We ran r2SCAN meta-GGA on MgMnSn in P4/nmm and found that its mean atomic volume is 20.9 Å3/atom.
When Ba₂Cr₅O₁₀ in C2/m is calculated with r2SCAN meta-GGA (remark: the magnetic order is undecided), the maximum local magnetic moment is 2.36 Bohr magnetons, the volume magnetization μ_0M is 0.40 T, the absolute spin polarisation at the Fermi level is 100 % and the min(E_non-FM) − E_FM is -7 meV per magnetic atom.
We ran HSE06 hybrid DFT on ScHCl2 in C2/m and found that its calculated direct band gap is 4.55 eV.
When Zr₅GaSb₂ in I4/mcm is calculated with DFT (PBE), the net spin moment is 0.00 Bohr magnetons per atom.
We ran r²SCAN+rVV10 on indium monoiodide in Pm3̄m and found that its mass per unit volume is 5.57 g/cm^3, its energy relative to competing phases is 60 meV/atom and its cohesive energy is 2.51 eV/atom. When InI (Cmcm) is measured, the cohesive energy is 2.35 eV per atom. When InI (orthorhombic, Cmcm) is measured, the density is 5.39 g/cm³ (calculated from crystal structure).
We ran r²SCAN+rVV10 on Au₃SeBr in R3m and found that its formation enthalpy is 0.08 eV/atom.
We ran r²SCAN+rVV10 on tin hexaselenohypodiphosphate in Pc and found that its formation enthalpy is -0.30 eV/atom.
We ran r²SCAN+rVV10 on NaCa₃S₂Br₃ in P3m1 and found that its mass per unit volume is 2.97 g/cm^3, its energy relative to competing phases is 94 meV/atom and its cohesive energy is 4.22 eV/atom.
When YRhSi in I4₁md is calculated with r2SCAN meta-GGA, the net spin moment is 0.00 Bohr magnetons per atom.
When K2CoO3 in Cmme is calculated with r²SCAN+U, the mass per unit volume is 2.82 g/cm^3 and the energy relative to competing phases is 35 meV/atom.
We ran r²SCAN+rVV10 on Cr3TeCl7 in P3m1 and found that its formation enthalpy is -1.41 eV/atom.
When magnesium thioindate in I4̄ is calculated with HSE06 hybrid DFT, the calculated direct band gap is 3.03 eV.
When Mn3Sb in Cmcm is calculated with r2SCAN meta-GGA, the mean atomic volume is 18.1 Å3/atom.
When lead(IV) fluoride in P4/nbm is calculated with HSE06 hybrid DFT, the calculated direct band gap is 3.48 eV.
When LiCoBeH₆ in F4̄3m is calculated with HSE06 hybrid DFT, the calculated direct band gap is 4.75 eV.
We ran r2SCAN meta-GGA on monolithium phosphate in P2₁ and found that its formation enthalpy is -1.89 eV/atom. In experiments on LiH2PO4 (Pna21), the formation enthalpy is -1586.6 kJ/mol (298 K).
We ran r2SCAN meta-GGA on ArCsZnCl3 in Cc and found that its formation enthalpy is -1.49 eV/atom.
We ran DFT (PBE) on Cs2Pt3S4 in Fmmm and found that its mass per unit volume is 6.29 g/cm^3, its energy relative to competing phases is -35 meV/atom and its cohesive energy is 4.13 eV/atom.
We ran DFT (PBE) on ilmenite-type nickel titanium trioxide and found that its mean atomic volume is 10.2 Å3/atom. When NiTiO3 (R-3) is measured, the volume is 10.11 Å³/atom (diffraction).
We ran r²SCAN+U on BiMnO(BO₃) in Pnma and found that its net spin moment is 0.00 Bohr magnetons per atom.
We ran HSE06 hybrid DFT on Ca₂GaTaO₆ in R3̄ and found that its mean atomic volume is 11.6 Å3/atom.
When NaOsSn₄ in I4/mcm is calculated with r2SCAN meta-GGA, the formation enthalpy is 0.01 eV/atom.
When Na₂ZnH₄ in Pmn2₁ is calculated with DFT (PBE), the mass per unit volume is 1.72 g/cm^3, the energy relative to competing phases is -18 meV/atom and the cohesive energy is 1.91 eV/atom.
When Ti₂Rh in I4/mcm is calculated with r2SCAN meta-GGA, the mean atomic volume is 16.6 Å3/atom.
We ran r2SCAN meta-GGA on NaSrCu2P2 in P63/mmc and found that its modulus of rigidity is 32 GPa and its tensile modulus is 82 GPa.
We ran r²SCAN+rVV10 on LiBa₂Sb in Fm3̄m and found that its mean atomic volume is 36.9 Å3/atom.
We ran DFT (PBE) on LaRh2Sn in Cmcm and found that its net spin moment is 0.00 Bohr magnetons per atom.
When Rb₂KScF₆ in I4/m is calculated with r2SCAN meta-GGA, the formation enthalpy is -3.57 eV/atom.
When Cs₂CaNiCl₆ in P6̄m2 is calculated with r2SCAN meta-GGA, the mass per unit volume is 3.20 g/cm^3, the energy relative to competing phases is 31 meV/atom and the cohesive energy is 3.68 eV/atom.
We ran r²SCAN+U on FeTiNbO₆ in Pna2₁ and found that its mass per unit volume is 4.53 g/cm^3.
When ErIrSb in F4̄3m is calculated with r²SCAN+rVV10, the formation enthalpy is -0.95 eV/atom.
We ran r2SCAN meta-GGA on monoclinic calcium dicarbide-III and found that its mass per unit volume is 2.20 g/cm^3, its energy relative to competing phases is 90 meV/atom and its cohesive energy is 5.91 eV/atom. Experiment gives it a density of 2.17 g/cm³ (III, X-ray density).